DFT results

Task: estimate the SCAN result for BiO(IO3) (space group Pca21).
Answer: average volume per atom 14.9 Å^3/atom
When it is measured, the volume is 14.96 Å³/atom (296 K, diffraction).

Task: estimate the BLYP result for TlAsS2 (space group P21/c) (remark: it relaxed far from the starting structure).
Answer: average volume per atom 36.6 Å^3/atom
When it is measured, the volume is 25.86 Å³/atom (diffraction).

Task: estimate the GGA-PBEsol result for Heusler Fe$_2$MnSi.
Answer: average volume per atom 10.5 Å^3/atom
When it is measured, the volume is 10.92 Å³/atom (diffraction).

Q: What does r²SCAN+D3 give for Li$_2$Pt$_3$B (space group P4$_3$32)?
A: The average volume per atom is 12.8 Å^3/atom.
Measurements on it find a volume of 12.84 Å³/atom (diffraction).

Q: What does PBE+U give for alpha-Bi$_2$Mo$_3$O$_{12}$?
A: The average volume per atom is 14.9 Å^3/atom.
Measurements on it find a volume of 14.13 Å³/atom (296 K, diffraction).

Task: estimate the r2SCAN meta-GGA result for IrSn$_2$ (space group Fm$\bar{3}$m).
Answer: average volume per atom 21.5 Å^3/atom
In the lab, it shows a volume of 21.22 Å³/atom (diffraction).

Q: What does r²SCAN+D4 give for Y$_3$Ga$_5$O$_{12}$ (space group Ia$\bar{3}$d)?
A: The average volume per atom is 11.5 Å^3/atom.
Experiment gives it a volume of 11.55 Å³/atom (diffraction).

Task: estimate the vdW-DF3-opt2 result for YLF (LiYF$_4$).
Answer: average volume per atom 12.0 Å^3/atom
Measurements on it find a volume of 11.93 Å³/atom (diffraction).

Q: What does r²SCAN0 give for Cs$_3$Cu$_2$I$_5$ (space group Pnma)?
A: The average volume per atom is 43.6 Å^3/atom.
Experimentally, Cs3Cu2I5 (Pnma) has a volume of 42.61 Å³/atom (diffraction).

Q: What does vdW-DF2 give for KNb3O8 (space group Cmcm)?
A: The average volume per atom is 16.0 Å^3/atom.
Experimentally, it has a volume of 14.91 Å³/atom (diffraction).

Task: estimate the GGA-PBE result for Rb$_3$Ti$_3$O(PO$_4$)$_3$(P$_2$O$_7$) (space group Pca2$_1$).
Answer: average volume per atom 14.4 Å^3/atom

Q: What does r²SCAN+rVV10 give for NaCl-type TbN?
A: The average volume per atom is 14.8 Å^3/atom.
Experimentally, TbN (Fm-3m) has a volume of 15.01 Å³/atom (diffraction).

Task: estimate the GGA-PBEsol result for rocksalt SrO.
Answer: average volume per atom 16.8 Å^3/atom
In experiments on it, the volume is 17.01 Å³/atom (diffraction).

Task: estimate the GGA-PBEsol result for diaspore (AlO(OH)) (space group Pnma).
Answer: average volume per atom 7.3 Å^3/atom
As measured, AlO(OH) (Pnma) has a volume of 7.38 Å³/atom (diffraction).

Task: estimate the DFT-LDA result for TlPbI$_3$ (space group Cmcm).
Answer: average volume per atom 37.6 Å^3/atom
Experiment gives it a volume of 40.81 Å³/atom (diffraction).

Task: estimate the BLYP result for Pd$_2$Al (space group Pnma).
Answer: average volume per atom 15.6 Å^3/atom

Q: What does rVV10 give for orthorhombic Ba$_2$SiO$_4$ (space group Pnma)?
A: The average volume per atom is 16.3 Å^3/atom.
Measurements on Ba2SiO4 (Pnma) find a volume of 15.84 Å³/atom (diffraction).

Q: What does MS2 give for Cr3Si-type Nb$_3$Al?
A: The average volume per atom is 17.2 Å^3/atom.

Q: What does HSE06+D3 give for tetragonal KBH$_4$?
A: The average volume per atom is 11.4 Å^3/atom.
As measured, it has a volume of 12.01 Å³/atom (diffraction).

Q: What does LAK give for CaZn$_2$P$_2$ (space group P$\bar{3}$m1)?
A: The average volume per atom is 19.6 Å^3/atom.
Experimentally, CaZn2P2 (P-3m1) has a volume of 19.31 Å³/atom (diffraction).

Q: What does DFT-LDA give for CrB-type NbB (space group Cmcm)?
A: The average volume per atom is 11.0 Å^3/atom.
Experimentally, NbB (Cmcm) has a volume of 11.39 Å³/atom (diffraction).

Q: What does rev-vdW-DF2 give for Na$_2$Ga$_2$GeS$_6$ (space group Fdd2)?
A: The average volume per atom is 23.6 Å^3/atom.
In experiments on Na2Ga2GeS6 (Fdd2), the volume is 23.31 Å³/atom (293 K, diffraction).

Q: What does HSE06 hybrid DFT give for B19 TiPd (space group Pmma)?
A: The average volume per atom is 15.5 Å^3/atom.
Measurements on TiPd (Pm-3m) find a volume of 16.08 Å³/atom (diffraction).

Q: What does r²SCAN, at 300 K with vibrations give for Mn$_3$Sn (space group P6$_3$/mmc)?
A: The average volume per atom is 16.9 Å^3/atom.
Measurements on Mn3Sn (P63/mmc) find a volume of 15.77 Å³/atom (diffraction).

Q: What does HSE06 hybrid DFT give for HoPO4 (space group I41/amd)?
A: The average volume per atom is 11.8 Å^3/atom.
Experimentally, HoPO4 (I41/amd) has a volume of 11.86 Å³/atom (diffraction).

Task: estimate the r²SCAN+rVV10 result for ilmenite NiTiO$_3$ (space group R$\bar{3}$).
Answer: average volume per atom 9.9 Å^3/atom
Experiment gives it a volume of 10.08 Å³/atom (diffraction).

Q: What does vdW-DF-cx give for pyrophanite (MnTiO$_3$)?
A: The average volume per atom is 10.6 Å^3/atom.
In experiments on it, the volume is 10.89 Å³/atom (diffraction).

Q: What does SCAN give for B20 PdGa?
A: The average volume per atom is 14.5 Å^3/atom.
In experiments on it, the volume is 14.68 Å³/atom (295 K, diffraction).

Q: What does BEEF-vdW give for MgCu2-type YFe$_2$?
A: The average volume per atom is 16.6 Å^3/atom.

Q: What does B3LYP give for hcp Tb (space group P63/mmc)?
A: The average volume per atom is 34.0 Å^3/atom.
Experimentally, it has a volume of 32.13 Å³/atom (diffraction).

Q: What does optB86b-vdW give for K$_2$AgIn$_3$Se$_6$ (space group C2/c)?
A: The average volume per atom is 30.3 Å^3/atom.
In experiments on K2AgIn3Se6 (C2/c), the volume is 29.69 Å³/atom (293 K, diffraction).

Task: estimate the HSE06+D3 result for YFe$_3$ (space group R$\bar{3}$m).
Answer: average volume per atom 16.1 Å^3/atom